* Rb2Sn2O3 (space group C2/c): r²SCAN+rVV10 density ρ 4.80 g/cc, energy relative to the most stable decomposition products -54 meV per atom, crystal binding energy relative to isolated atoms 4.07 eV per atom
* hexagonal B4 Ho1 Sc1 (space group P6/mmm): DFT-r2SCAN ħω_p (r²SCAN) 5.24 eV, line resistivity at 8 nm linewidth and 300 K (square cross-section, r2SCAN) 22.3 micro-ohm cm, electrical resistivity due to phonon scattering at 77 K, calculated with Ziman's formula and the r2SCAN functional 0.89 micro-ohm cm, temperature coefficient of the phonon-limited resistivity at room temperature 0.50 % per K, electron transport lifetime τtr at room temperature (Drude model, r2SCAN) 14.3 fs, maximum-to-minimum directional resistivity ratio from the r²SCAN functional 1.33
* Ti2CCl2 MXene: DFT-r2SCAN net spin moment 0.00 μ_B/atom
* Sr2As (space group I4/mmm): phonons alone in PBEsol, at 300 K electron mean free path at room temperature 8.4 nm
* ThPoO4 (space group P4/mmm): DFT-r2SCAN (remark: without LO-TO splitting) highest-frequency Γ mode without LO–TO splitting 572 cm⁻¹
* hexagonal Cu2 Y1 Zn3 (space group P6/mmm), element: Y: a learned potential, harmonic, on a structure that the potential relaxed and DFT didn't frequency of the softest zone-centre optic mode with a machine-learning interatomic potential (negative when imaginary) 78 cm⁻¹, MLIP highest zone-center phonon frequency without the non-analytical correction 267 cm⁻¹, lowest vibrational wavenumber among modes that double the unit cell (machine-learned force field, negative when imaginary) 71 cm⁻¹, frequency of the most unstable phonon mode with a machine-learned interatomic potential (negative, or 0 if all modes are stable) 0 cm⁻¹, upper limit of the phonon spectrum predicted by an ML potential 287 cm⁻¹, mean phonon frequency ⟨ω⟩ (MLIP) 144 cm⁻¹
* tetragonal Be2 Cu1 Ni1 (space group P4/mmm): r²SCAN, from the Fermi surface mean plasma energy ħω_p 6.83 eV
* tetragonal I1 K1 Zn1 (space group P4/nmm): DFT-HSE06 calculated band gap 3.49 eV
* trigonal Cs2 O7 Tl2 V2 (space group P-3m1): r²SCAN, averaged at 300 K avg. mh* 0.75 m_e
* monoclinic Br5 Hf2 Se1 (space group Cm): DFT-r2SCAN maximum-to-median ratio of the three plasma frequency components, calculated with r2SCAN 11.3
* BaHf(AsO4)2 (space group C2/m): DFT-HSE06 calculated band gap 6.10 eV
* monoclinic B2 O6 W1 (space group Cm): r²SCAN+rVV10 net spin moment 0.00 μ_B/atom
* omeiite (OsAs2) (space group Pnnm): DFT-r2SCAN net spin moment 0.00 μ_B/atom
* hexagonal H2 La1 (space group P-62m): DFT-r2SCAN volume per atom 14.0 A^3/atom [lab value: H2 La1 (Fm-3m): volume 15.09 Å³/atom (diffraction)]
* orthorhombic Mg1 Sb1 Tl1 (space group Pnma): r²SCAN+rVV10 total (electronic + ionic) dielectric constant 38.0
* cubic sodium tungsten bronze Na3W4O12 (space group Im-3): DFT-r2SCAN ΔHf -2.33 eV per atom